First-principles data

Calculations on Fe11Si in Cmmm with r2SCAN (remark: doubtful; without LO-TO splitting) yield a highest zone-center phonon frequency of 351 cm⁻¹.
With PBEsol, we obtain for a (100)-oriented film of Pt₈Ti (about 8 Å thick, with Pd for the outermost Pt) a work function of 4.81 eV.
Calculations on an iodine dopant on a sulfur site (I_{S}) in BiPdS in P2₁3, No. 198 (1 in 8) with r2SCAN yield a density of states within about 0.4 eV of the Fermi level of 0.327 states/eV per atom.
With PBEsol, we obtain for Ge₅SiV₂W in P1, No. 1 a density of states within about 0.4 eV of the Fermi level of 0.453 states/eV per atom and an energy of mixing from V2WSi6 and V2WGe6 in the C222 structure of 15.37 meV/atom.
Calculations on BaNa₂Se₄Si(1 0 0) surface in I4̄2m, No. 121 (11.1 Å film) with HSE06 yield a calculated band gap of 3.10 eV.
With r²SCAN+SOC, we obtain for Ru2CuAl3 in P4/nmm a density of states within about 0.4 eV of the Fermi level of 0.308 states/eV per atom.
Calculations on PuSbTe(1 0 0) surface in P4/nmm, No. 129 (8.5 Å film) with PBEsol yield a mean distance to the nearest neighbour of 2.984 Å, a distance between the film's outermost nuclei of 6.784 Å and a shortest distance between two atoms of 2.938 Å.
Calculations on K2HgGeSe4 in I-42m with optB88-vdW yield a calculated widest gap near the Fermi level of 1.637 eV and a calculated gap between filled and empty levels of 1.637 eV.
With r2SCAN, we obtain for BaGa2O4 in Fd-3m a formation energy of -2.12 eV per atom.
Experiment gives SrMnSb2 (orthorhombic Pnma) an ordered moment of 3.8 μB (for Mn, neutron diffraction). Calculations on SrMnSb2 in P4/nmm with HSEsol (remark: not the ground state) yield a density of states within about 0.2 eV of the Fermi level of 0.312 states/eV per atom, a spin polarisation near the Fermi level of -5.71 % and a largest spin moment on one atom of 4.381 μB.
With TM, we obtain for a neutral Ti-on-Al antisite (next to 8 Al and 4 Mo) in Ti2MoAl5 in P4/mmm (32-atom cell, from the pure elements) (remark: doubtful: it includes the strain energy of another functional's geometry) a formation energy of -0.51 eV.
With r²SCAN+SOC, we obtain for CSnTi₃(1 0 0) surface in P4/mbm, No. 127 (5.9 Å film) a work function of 2.79 eV.
Calculations on a calcium dopant on an iridium site (Ca_{Ir}) in Ge₄Ir in P3₁21, No. 152 (1 in 6) with optB88-vdW (remark: doubtful: it includes the strain energy of another functional's geometry) yield a substitution energy of 1.38 eV.
With LDA, we obtain for a tin dopant on a boron site (Sn_{B}) (site 1 of 2) in MnB₄O₇ (manganese tetraborate) in Cmcm, No. 63 (1 in 16) a net spin moment of the cell of 19 μB and a largest spin moment on one atom of 4.504 μB.
Calculations on CSiV₃(0 0 1) surface in Pnma, No. 62 (16.7 Å film) with vdW-DF3-opt2 yield a density of states within about 0.2 eV of the Fermi level of 0.764 states/eV per atom.
Calculations on ordered AgSnSi₀.₅Ge₀.₅Se₄ in C2, No. 5 with PBEsol yield a density of 5.009 g/cm³, a mean distance to the nearest neighbour of 2.424 Å, a lattice constant a of 8.630 Å, a lattice constant b of 10.58 Å, a lattice constant c of 8.611 Å and a β of the conventional cell of 90.06 °.
Calculations on InPtZn(1 1 0) surface in F4̄3m, No. 216 (8.7 Å film) with r²SCAN+SOC (remark: doubtful: the k-mesh, or the interpolation on it, may be too coarse) yield a density of states within about 0.2 eV of the Fermi level of 0.434 states/eV per atom.
Calculations on the (100) surface of IrCo5Ni in I4mm (5.1 Å film) with HSE06 yield a calculated band gap of 0.00 eV.
With r2SCAN, we obtain for a neutral Ga-on-Ta antisite in TaMnGa2 in P4/mmm (32-atom cell) a mean outward shift of the defect site's first shell of neighbours of -0.043 Å and a largest shift of a host atom of 0.172 Å.
With HSE06, we obtain for a tungsten dopant on a chromium site (W_{Cr}) in scheelite-type strontium chromate (1 in 4) a lattice constant a of 5.273 Å, a lattice constant c of 12.28 Å, a mean distance from the doped site to its 4 nearest neighbours of 1.772 Å and a change in volume per atom of 2.054 %.
Calculations on a silver dopant on a molybdenum site (Ag_{Mo}) in Mo₂C (dimolybdenum carbide) in P3̄1m, No. 162 (1 in 18) with PBEsol yield a density of states within about 0.4 eV of the Fermi level of 0.581 states/eV per atom.
Calculations on ordered CdS₀.₅Se₀.₅(1 1 0) surface in I4₁/amd, No. 141 (3.9 Å film) with PBEsol yield an electron affinity of 4.32 eV.
Calculations on CuNi(1 0 0) surface in Pnma, No. 62 (10.5 Å film) with PBEsol yield a work function of 4.93 eV.
With r2SCAN, we obtain for a (100)-oriented film of GeNi₅ (about 11 Å thick, with Co for the outermost Ni) (remark: doubtful) a work function of 4.34 eV.
Calculations on a lead dopant on a germanium site (Pb_{Ge}) in ordered MoGe₀.₅Si₁.₅ in P4mm, No. 99 (1 in 4) with PBEsol yield a density of states within about 0.4 eV of the Fermi level of 0.174 states/eV per atom.
Calculations on a neutral aluminum-on-nickel antisite defect (Al_{Ni}) in AlCu₂Ni in I4̄m2, No. 119 (32-atom cell) with r²SCAN+rVV10 yield a density of states within about 0.4 eV of the Fermi level of 0.383 states/eV per atom.
With GAM, we obtain for neutral oxygen in an interstitial position (Oᵢ) in CaLa₂NSb in P4/mmm, No. 123 (30-atom cell, from the pure elements) (remark: doubtful: it includes the strain energy of another functional's geometry) a formation energy of -2.76 eV.
Calculations on N₇Nb₄Zr₃ in Cm, No. 8 with PBEsol yield a density of states within about 0.4 eV of the Fermi level of 0.331 states/eV per atom.
With rVV10, we obtain for a phosphorus dopant on a tellurium site (P_{Te}) in S₅TeTi₃ in P3m1, No. 156 (1 in 4) a substitution energy of 0.50 eV.
With PBEsol+SOC, we obtain for the (100) surface of PrCoGe3 in I4mm (4.2 Å film) (remark: doubtful) a surface energy of 1.24 J/m².
Calculations on As₂CuZr₆(101̄0) surface in P6̄2m, No. 189 (19.2 Å film) with r²SCAN+SOC (remark: doubtful: it includes the strain energy of another functional's geometry) yield a surface energy of 1.69 J/m².
With r²SCAN+SOC, we obtain for Ca2LaCu in P4mm a density of states within about 0.2 eV of the Fermi level of 1.189 states/eV per atom and a mean Fermi velocity of 2.360 10⁵ m/s.